C14 ScMn₂ was studied in PET-OMATPES (a learned potential that was trained on r2SCAN), at its own relaxed structure and not DFT's, where its formation energy equals -0.18 eV per atom. YNiAl (P-62m) was studied in BEEF-vdW, where its formation energy equals -0.62 eV per atom. Tl₄Ta₂S₁₁ (P-1) was studied in revTPSS, where its formation energy equals -0.57 eV per atom. Within revPBE+D3, tungsten tetraboride (P6₃/mmc) is found to have a formation energy of -0.31 eV per atom. Within PBE+D3, B11 ZrAg is found to have a formation energy of -0.14 eV per atom. wurtzite copper(I) hydride was studied in r2SCAN+D3, where its formation energy equals 0.11 eV per atom. Experiment gives it a formation enthalpy of 5.1 kcal/mol (298 K). Within r2SCAN, corrected for spin-orbit coupling, BaPd(IO₃)₄ (P1) is found to have a formation energy of -0.71 eV per atom. CoPt₃ (Pm-3m) was studied in AM05, where its formation energy equals -0.05 eV per atom. YGa₂ (P6/mmm) was studied in r2SCAN+D3, where its formation energy equals -0.80 eV per atom. In the lab, YGa2 (P6/mmm) shows a formation enthalpy of -204.3 kJ/mol (powder, high-temperature direct synthesis calorimetry). vanadyl molybdate (P4/n) was studied in r²SCAN, where its formation energy equals -2.33 eV per atom. Within revTPSS, Ni3Sn-type lanthanum trialuminide (P6₃/mmc) is found to have a formation energy of -0.44 eV per atom. Experimentally, it has a formation enthalpy of -176 kJ/mol (powder, direct calorimetry). Within BEEF-vdW, Mn3Sn (P63/mmc) is found to have a formation energy of 0.05 eV per atom. potassium tetrahydroborate (P4₂/nmc) was studied in optB88-vdW, where its formation energy equals -0.46 eV per atom. In experiments on KBH4 (Fm-3m), the formation enthalpy is -227.4 kJ/mol, or -0.3928 eV/atom (298 K). Within LAK, Ba₂B₁₀O₁₇ (P-1) is found to have a formation energy of -2.74 eV per atom. Within RPBE, α-tellurium dioxide is found to have a formation energy of -0.83 eV per atom. Experimentally, it has a formation enthalpy of -322.7 kJ/mol (298.15 K). Within HSE06+D3, bismuthinite (bismuth trisulfide) (Pnma) is found to have a formation energy of -0.43 eV per atom. Measurements on Bi2S3 (Pnma) find a formation enthalpy of -143.1 kJ/mol, or -0.2966 eV/atom (bismuthinite).